DFT results

LiTa2S4, neutral missing tantalum atom in a sheet, supercell size: 28 atoms, reference: pure elements / GGA-PBEsol / formation enthalpy: 5.11 eV
NiCu4 [R-3m], (10-11) surface, 8.6 Å film / GGA-PBEsol / average distance from each atom to its closest neighbor: 2.439 Å / slab thickness between the outermost nuclei: 7.932 Å / minimum interatomic distance: 2.404 Å
Au2O [Pn-3m], neutral Au vacancy, 24-atom cell, Au-rich / r²SCAN / formation enthalpy: -0.03 eV
C38-type manganese aluminum germanide, neutral missing germanium atom, 24-atom simulation cell / DFT-LDA / near-Fermi-level density of states (DOS, window half-width ≈ 0.4 eV): 0.596 states/eV per atom / spin polarization near EF: -32.57 % / net spin magnetic moment per cell: 15.07 μB / largest on-site spin moment: 1.878 μB
magnesium oxide(110), thickness t = 6.0 Å / SevenNet-l3i5 (machine-learned potential) / surface energy: 2.00 J/m2; vs experiment: MgO (Fm-3m): mean surface energy 1.04 J/m² (powder, smoke particles, heat of solution)
ZrTiSe3Te [Pm, monoclinic], aluminum substituting for titanium, substitution level 1/4 / r²SCAN+D3(BJ) / lattice constant a: 6.337 Å / unit cell dimension b: 3.684 Å / cell parameter along the c axis: 6.476 Å / mean dopant–neighbour distance over the 6 closest atoms: 2.616 Å / relative change in volume per atom: 0.419 %
SrPd2As2 [P4/nmm, tetragonal], neutral missing palladium atom (5-fold site), supercell size: 30 atoms, reference: pure elements / MACE-MPA-0 (machine-learned potential) / formation enthalpy: 1.28 eV
NiZnSn2(10-10) [P-3m1, trigonal], thickness t = 3.7 Å / GGA-PBE / surface energy: 0.69 J/m2
Sn2GeSi [R3m, rhombohedral], bismuth substituting for tin (next to 1 Ge and 3 Si), substitution level 1/14 / PBE+D3(BJ) (remark: doubtful: it includes the strain energy of another functional's geometry) / energy of substitution: 0.73 eV
Bi4S3Te3 [Cm, monoclinic] / DFT-LDA / volume: 28.5 Å³ per atom
Pd5PtGe3 [Amm2] / GGA-PBE (remark: doubtful: it includes the strain energy of another functional's geometry) / enthalpy of formation: -0.46 eV per atom
NiFe [C2/m], (100) surface, 8.3 Å film / GGA-PBE / average distance from each atom to its closest neighbor: 2.470 Å / slab thickness between the outermost nuclei: 6.111 Å / minimum interatomic distance: 2.463 Å
Ga4AlSb5(11-20) [R3m, rhombohedral], thickness t = 8.7 Å / PBE+D3 / calculated direct band gap: 1.123 eV; vs experiment: Al0.2Ga0.8Sb (alloy, F-43m): band gap 0.94 eV (300 K, cast ingot, p-type 8.6e17 to 2.8e18 cm-3, optical)
BiSb3Se3Te3, neutral selenium on the antimony site (next to 1 Se and 5 Te) in a sheet, 20-atom simulation cell / GGA-PBEsol / z_max − z_min of the atomic positions: 7.438 Å / mean radial displacement of the defect's first coordination shell (positive outward): 0.062 Å / maximum host-atom displacement: 0.400 Å
NiAs-type PtSb [P63/mmc] / GGA-PBEsol / near-Fermi-level density of states (DOS, window half-width ≈ 0.2 eV): 0.478 states/eV per atom
rutile TiO2 [P42/mnm], (100) surface, 7.0 Å film / MACE-MPA-0+D3(BJ) (machine-learned potential) / surface energy: 1.09 J/m2; vs experiment: TiO2 (rutile, P42/mnm): mean surface energy 2.2 J/m² (calorimetry)
NaFeO2 [C2/m] / GGA-PBEsol / lattice constant a: 5.308 Å / unit cell dimension b: 2.978 Å / cell parameter along the c axis: 5.608 Å
Ti3CN2(010) [Immm, orthorhombic], thickness t = 8.5 Å / GGA-PBEsol / surface energy: 1.57 J/m2
MgCdZn2O4 [Cm, monoclinic] / GGA-PBEsol / enthalpy of formation: -1.65 eV per atom
zinc-blende CuCl [F-43m], (110) surface, 9.6 Å film / optB86b-vdW (remark: doubtful: it includes the strain energy of another functional's geometry) / surface energy: 0.18 J/m2
CuAl2S4, freestanding sheet / GGA-PBEsol / lattice constant a: 3.544 Å / z_max − z_min of the atomic positions: 9.108 Å
WMoN2 [P3m1, trigonal], neutral missing molybdenum atom (site 1 of 2), 32-atom simulation cell / GGA-PBEsol / near-Fermi-level density of states (DOS, window half-width ≈ 0.4 eV): 0.346 states/eV per atom
Ga4AlAs4Sb [P1, triclinic], neutral hydrogen in an interstitial position, supercell size: 30 atoms, reference: pure elements / r²SCAN (remark: doubtful: it includes the strain energy of another functional's geometry) / formation enthalpy: 1.72 eV
H4CdZnO4 [P2/m, monoclinic], freestanding sheet, 2 layers thick / rev-vdW-DF2 / cleavage energy: 0.49 J/m2
rock salt lead telluride [Fm-3m, cubic] / MACE-MPA-0 (machine-learned potential) / volume: 35.4 Å³ per atom; vs experiment: volume 33.90 Å³/atom (diffraction)
Sr2Ca2Sb2O [Imm2, orthorhombic], neutral strontium on the calcium site (14-fold site), supercell size: 35 atoms, reference: pure elements / MACE-MPA-0 (machine-learned potential) / formation enthalpy: 0.32 eV
Hf3ZrO8 [Amm2, orthorhombic], neutral missing oxygen atom (site 3 of 6), 24-atom simulation cell / GGA-PBE / maximum host-atom displacement: 0.084 Å
W3Au [Fm-3m, cubic] / WC / near-Fermi-level density of states (DOS, window half-width ≈ 0.4 eV): 1.031 states/eV per atom
iridium ditelluride(001) [Pa-3, cubic], thickness t = 9.8 Å / GGA-PBE / surface energy: 0.40 J/m2
Co3Ag [Pm-3m, cubic] / WC (remark: doubtful: it includes the strain energy of another functional's geometry) / mixing enthalpy (reference states: Ag and Co, both in space group Fm-3m): 356.2 meV atom⁻¹
InGa4As5 [R3m, rhombohedral] / r²SCAN (remark: doubtful: it includes the strain energy of another functional's geometry) / enthalpy of formation: -0.42 eV per atom
InGa2Sb3(100) [I-4m2, tetragonal], thickness t = 4.4 Å / PBEsol+D3 / EA: 3.80 eV